Computed values

| crystal | space group | system | method | remark | result | experiment |
|---|---|---|---|---|---|---|
| HfZrCdC | Amm2 | +3.38% shear strain between [100] and [010] | v2-sregTM | - | theoretical bandgap 0.00 eV | - |
| C12H14N4O2 | P21/c | at 4.5 GPa | DFT (LDA) | - | theoretical smallest valence-to-conduction band gap at the same k-point 3.081 eV | - |
| C4H10F4PbS2 | P21/c | - | rVV10 | doubtful | hole effective mass mh* harmonically averaged over directions 7.100 m0 | - |
| rutile TaO2 | P42/mnm | -3.6% biaxial strain in the (110) plane, other dimensions held | DFT-r2SCAN | - | mean distance to the closest neighbouring atom 1.954 Å; shortest O–X distance (X in the first shell) 1.923 Å; distance from oxygen to the furthest atom in its first coordination sphere 2.059 Å | - |
| TiNi4Al5 | P4/mmm | - | DFT-PBEsol | - | lowest zone-center optical phonon frequency (negative if imaginary) 94.63 cm^-1; reflectance (589 nm) 49.80 %; 589 nm refractive index 2.383; imaginary refractive index (589 nm) 2.746; 193 nm refractive index 1.618; imaginary refractive index (193 nm) 2.300 | - |
| CaPt2ZnGa | P4/nmm | - | AM05 | - | volume per atom 18.1 Å3/atom | - |
| LaSb | P4/mmm | - | BEEF-vdW | - | volume per atom 31.5 Å3/atom | LaSb (Fm-3m): volume = 33.93 Å³/atom (diffraction) |
| Sc5MnPd4 | P4/mmm | spins ferromagnetic | MS0 | doubtful | largest atomic spin magnetic moment 2.818 μB | - |
| Sr2TeI2 | R-3m | - | SevenNet-0+D3(BJ) (machine-learned potential) | - | lowest zone-center optical phonon frequency (negative if imaginary) 41.99 cm^-1 | - |
| CoAu3 | I4/mmm | - | DFT (LDA) | not the ground state | enthalpy of formation 0.23 eV/atom | - |
| RuCo2NiRh2Al6 | Pmm2 | - | DFT-PBEsol | - | density of states N(E) averaged over approximately EF ± 0.4 eV 0.358 states/eV per atom | - |
| AgF2 | Cmce | - | HSE06+D3(BJ) | - | density of states N(E) averaged over approximately EF ± 0.2 eV 0.398 states/eV per atom | - |